Simulation summary

Task: estimate the DFT-PBE result for MnCa2P2 (Ibam, #72).
Answer: maximum local magnetic moment 3.13 μ_B, spontaneous magnetization 0.00 T and FM stabilisation energy against the most favourable competing order -435 meV per magnetic atom

Q: What does DFT-r2SCAN give for L12 FeNi3 (Pm-3m)?
A: The maximum local magnetic moment is 3.19 μ_B, the spontaneous magnetization is 1.43 T, the Fermi-level spin polarization magnitude is 58 % and the FM stabilisation energy against the most favourable competing order is 111 meV per magnetic atom.
Experimentally, it has an ordered moment of 2.75 μB (for Fe, neutron diffraction) and a saturation magnetisation of 1.265 T (Cu3Au (L1_2) type, ordered, 298 K).

Task: estimate the r2SCAN+U result for NiNaAsO4 (R-3, #148).
Answer: maximum local magnetic moment 1.71 μ_B, spontaneous magnetization 0.00 T and FM stabilisation energy against the most favourable competing order -4 meV per magnetic atom

Q: What does r2SCAN+U give for KFe2SbO5 (C2/c)?
A: The maximum local magnetic moment is 3.64 μ_B, the spontaneous magnetization is 0.00 T and the FM stabilisation energy against the most favourable competing order is -314 meV per magnetic atom.

Task: estimate the DFT-r2SCAN result for LuGdBaO4 (Cmcm, #63).
Answer: maximum local magnetic moment 6.83 μ_B, spontaneous magnetization 0.00 T and FM stabilisation energy against the most favourable competing order -2 meV per magnetic atom

Q: What does DFT-PBE give for Ir3Ca5O12 (P-62m, #189)?
A: The maximum local magnetic moment is 0.50 μ_B, the spontaneous magnetization is 0.00 T, the Fermi-level spin polarization magnitude is 0.0 % and the FM stabilisation energy against the most favourable competing order is -26 meV per magnetic atom.

Q: What does DFT-r2SCAN give for orthorhombic perovskite RhGdO3?
A: The maximum local magnetic moment is 6.84 μ_B, the spontaneous magnetization is 0.00 T and the FM stabilisation energy against the most favourable competing order is -1 meV per magnetic atom.

Q: What does DFT-r2SCAN give for trirutile Fe2LiF6 (P4_2/mnm, #136)?
A: The maximum local magnetic moment is 3.75 μ_B, the spontaneous magnetization is 0.00 T and the FM stabilisation energy against the most favourable competing order is -50 meV per magnetic atom.

Task: estimate the r2SCAN+rVV10 result for PdVO4 (I41md).
Answer: maximum local magnetic moment 0.65 μ_B, spontaneous magnetization 0.00 T and FM stabilisation energy against the most favourable competing order -15 meV per magnetic atom

Task: estimate the DFT-r2SCAN result for CrLaOSe2 (C2/m, #12) (remark: the magnetic order is undecided).
Answer: maximum local magnetic moment 2.95 μ_B, spontaneous magnetization 0.00 T, Fermi-level spin polarization magnitude 0.0 % and FM stabilisation energy against the most favourable competing order -4 meV per magnetic atom

Q: What does r2SCAN+U give for Fe2Lu3Na5O10 (C2/m, #12) (remark: the magnetic order is undecided)?
A: The maximum local magnetic moment is 3.99 μ_B, the spontaneous magnetization is 0.48 T and the FM stabilisation energy against the most favourable competing order is 0.0 meV per magnetic atom.

Task: estimate the r2SCAN+U result for ReCr2O6 (P4_2/mnm, #136).
Answer: maximum local magnetic moment 2.43 μ_B and FM stabilisation energy against the most favourable competing order 7 meV per magnetic atom
When it is measured, the ordered moment is 1.63 μB (for Cr, 2 K, neutron powder diffraction).

Q: What does r2SCAN+U give for Co5F12 (P2/m, #10) (remark: the magnetic order is undecided)?
A: The maximum local magnetic moment is 3.07 μ_B, the spontaneous magnetization is 0.06 T and the FM stabilisation energy against the most favourable competing order is -15 meV per magnetic atom.

Task: estimate the r2SCAN+U result for La3Mn2NbO9 (P-3m1).
Answer: maximum local magnetic moment 4.00 μ_B, spontaneous magnetization 0.00 T and FM stabilisation energy against the most favourable competing order -48 meV per magnetic atom

Task: estimate the r2SCAN+rVV10 result for MoO3H3 (P-6, #174).
Answer: maximum local magnetic moment 1.47 μ_B and spontaneous magnetization 0.00 T

Task: estimate the DFT-r2SCAN result for VMgH4 (P4/mmm, #123).
Answer: maximum local magnetic moment 1.13 μ_B, spontaneous magnetization 0.00 T, Fermi-level spin polarization magnitude 0.0 % and FM stabilisation energy against the most favourable competing order -30 meV per magnetic atom

Task: estimate the DFT-PBE result for Cu2YO4 (I4_1/a, #88).
Answer: maximum local magnetic moment 0.40 μ_B, spontaneous magnetization 0.00 T, Fermi-level spin polarization magnitude 0.0 % and FM stabilisation energy against the most favourable competing order -1 meV per magnetic atom

Task: estimate the r2SCAN+U result for NiAl2O4 (R3m).
Answer: maximum local magnetic moment 1.65 μ_B, spontaneous magnetization 0.00 T and FM stabilisation energy against the most favourable competing order -14 meV per magnetic atom

Q: What does DFT-PBE give for CrBaF6 (R-3m, #166)?
A: The maximum local magnetic moment is 1.58 μ_B, the spontaneous magnetization is 0.20 T, the Fermi-level spin polarization magnitude is 100 % and the FM stabilisation energy against the most favourable competing order is 1 meV per magnetic atom.

Task: estimate the DFT-r2SCAN result for Co5Ce2P3 (P-4m2, #115) (remark: the magnetic order is undecided).
Answer: maximum local magnetic moment 1.97 μ_B, spontaneous magnetization 0.14 T and Fermi-level spin polarization magnitude 8 %

Q: What does DFT-PBE give for CrMgO2 (P2/c, #13)?
A: The maximum local magnetic moment is 2.74 μ_B, the spontaneous magnetization is 0.00 T and the FM stabilisation energy against the most favourable competing order is -309 meV per magnetic atom.

Task: estimate the r2SCAN+rVV10 result for Bi2Tc2Ba (I4/mmm, #139).
Answer: maximum local magnetic moment 1.40 μ_B, spontaneous magnetization 0.00 T, Fermi-level spin polarization magnitude 0.0 % and FM stabilisation energy against the most favourable competing order -9 meV per magnetic atom

Task: estimate the DFT-r2SCAN result for IrCo2V5 (P-4m2, #115).
Answer: maximum local magnetic moment 1.10 μ_B, spontaneous magnetization 0.00 T, Fermi-level spin polarization magnitude 0.0 % and FM stabilisation energy against the most favourable competing order -4.9 meV per magnetic atom

Q: What does r2SCAN+U give for Mn3O5 (C2/m, #12) (remark: the magnetic order is undecided)?
A: The maximum local magnetic moment is 3.39 μ_B, the spontaneous magnetization is 1.41 T, the Fermi-level spin polarization magnitude is 100 % and the FM stabilisation energy against the most favourable competing order is 0.0 meV per magnetic atom.